Calculations on NaAgAl2S4 (space group I-4) (-2% biaxial strain in the (001) plane) with CHGNet 0.3.0 (machine-learned potential) yield a lowest optical phonon at the zone centre (negative if imaginary) of 43.54 cm⁻¹.

With BEEF-vdW, we obtain for RhIrTiMg (space group F-43m, #216) a lowest optical phonon at the zone centre (negative if imaginary) of 172.6 cm⁻¹.

Calculations on Be2SSe (space group I-42d, #122) with HSE06 yield a calculated smallest direct gap of 3.712 eV.

Calculations on AlCuTa (space group P4/nmm, #129) with HSE06 yield a density of states within about 0.2 eV of the Fermi level of 0.431 states/eV per atom.

With HSE06, we obtain for Al2In3PSb4 (space group R3m, #160) a calculated smallest direct gap of 0.245 eV.

Experiment gives unstrained Li3N (P6/mmm) a volume of 11.36 Å³/atom (diffraction). Calculations on Li3N (space group Pm-3m) (-1.5% uniaxial strain along [001]) with MS-PBEl yield a volume of 14 Å³ per atom.

With PBEsol, we obtain for PdO2F (space group C2221, #20) (constrained to the NiO2F lattice) a calculated band gap of 0.0 eV.

Calculations on YAuSi (space group P63mc) with vdW-DF2 yield a density of states within about 0.2 eV of the Fermi level of 0.431 states/eV per atom.

Calculations on Li3Ni (space group P4/mmm, #123) (constrained to the NiAu3 lattice) with r2SCAN yield a density of states within about 0.2 eV of the Fermi level of 0.448 states/eV per atom, a mean Fermi velocity of 5.879 10⁵ m/s, a Drude plasma energy (mean over directions) of 5.528 eV, a Drude plasma energy (in the basal plane) of 5.718 eV, a Drude plasma energy (along c) of 5.127 eV and a resistivity times mean free path, ρλ (mean over directions) of 10.71 10⁻¹⁶ Ω m².

Experiment gives unstrained NiTiO3 (R-3) an ordered moment of 2.3 μB (for Ni, neutron diffraction). With r2SCAN+rVV10, we obtain for ilmenite NiTiO3 (space group R-3) (-1.5% uniaxial strain along [0001]) (remark: not the ground state) a largest spin moment on one atom of 1.649 μB, an energy relative to the unstrained cell of 1.604 meV/atom and a uniaxial stress, positive in tension of -3.441 GPa.

Calculations on CuRh (space group P4/nmm, #129) with r2SCAN+SOC (remark: doubtful: it includes the strain energy of another functional's geometry) yield an energy of formation of 0.0 eV per atom.

Calculations on Mo2HfSi6 (space group C222, #21) with PBEsol yield a shear modulus (Hill average) of 141.8 GPa, a Young's modulus (Hill average) of 340.6 GPa, a Poisson's ratio (Hill average) of 0.201, a longitudinal speed of sound in a polycrystal of 7.311 km/s, a transverse speed of sound in a polycrystal of 4.471 km/s and an elastic Debye temperature of 609.5 K.

Calculations on BiCu2LiS4 (space group I-42m, #121) with r2SCAN yield a density of states within about 0.4 eV of the Fermi level of 0.518 states/eV per atom, a highest zone-centre vibration of the computed cell of 405.8 cm⁻¹ and an energy of mixing from Cu3BiS4 and Li3BiS4 in the I-42m structure of 9.942 meV/atom.

Calculations on GaZnNO (space group Pmc21, #26) with PET-OMat-S (machine-learned potential) yield a volume of 12 Å³ per atom.

In the lab, InN (F-43m) shows a highest zone-centre phonon of 457 cm⁻¹ (film, Raman scattering). With LDA, we obtain for rocksalt indium mononitride (space group Fm-3m, #225) (under uniaxial strain of +1% in the [111] direction, other dimensions fixed) (remark: without LO-TO splitting) a top optical phonon of 279 cm⁻¹.

With r2SCAN, we obtain for CsBrF2 (space group R-3m, #166) (+0.75% biaxial strain parallel to (0001)) a lowest optical phonon at the zone centre (negative if imaginary) of 69.64 cm⁻¹, a mean electronic relative permittivity of 2.574, a long-wavelength refractive index (mean over directions) of 1.604 and a birefringence (extraordinary less ordinary index) of 0.227.

With PBEsol, we obtain for CdZn4Se2Te3 (space group R3m) (+1% uniaxial strain along [1-100]) a calculated band gap of 0.2 eV.

Calculations on SnGeSi4 (space group I-4m2, #119) (-2.25% biaxial (001) strain at constant perpendicular cell length) with MS2 yield an energy relative to the unstrained cell of 15.64 meV/atom and a mean in-plane stress, positive in tension of -4.966 GPa.

With r2SCAN, we obtain for AlIn2NAs2 (space group I-4m2, #119) (+0.5% biaxial strain parallel to (001)) a lattice constant a of 3.982 Å, a lattice constant c of 16.56 Å, a density of 5.319 g/cm³, a mean distance to the nearest neighbour of 2.349 Å, a shortest distance from N to its first shell of neighbours of 2.263 Å and a longest distance from N to its first shell of neighbours of 2.263 Å.

With BLYP, we obtain for Al2La2TeSe3 (space group Pm, #6) (remark: doubtful: it includes the strain energy of another functional's geometry) an energy of formation of -1.4 eV per atom.

Calculations on Ti2Ba3S6 (space group I4/mmm, #139) (-1% biaxial strain parallel to (001)) with r2SCAN yield a density of states within about 0.4 eV of the Fermi level of 0.530 states/eV per atom, a spin polarisation near the Fermi level of 65.15 % and a largest spin moment on one atom of 0.572 μB.

Calculations on lithium nitrate (space group R32, #155) with HSE06+BSE yield a binding energy of the lowest direct exciton of 4.303 eV and an energy of the lowest bright exciton of 4.555 eV.

Experiment gives unstrained SiO2 (coesite, C2/c) a refractive index of 1.59 (mean of principal indices). Experiment gives unstrained SiO2 (phase not stated) an electronic permittivity of 2.3 (from n squared). With r2SCAN+D3(BJ), we obtain for coesite (silicon(IV) oxide) (+2.4% biaxial strain parallel to (100)) a mean electronic relative permittivity of 2.509 and a long-wavelength refractive index (mean over directions) of 1.584.

With r2SCAN+D3(BJ), we obtain for Mg3CdO4 (space group Pmmm) (+1.5% uniaxial strain along [100]) an energy relative to the unstrained cell of 1.884 meV/atom and a uniaxial stress, positive in tension of 3.875 GPa.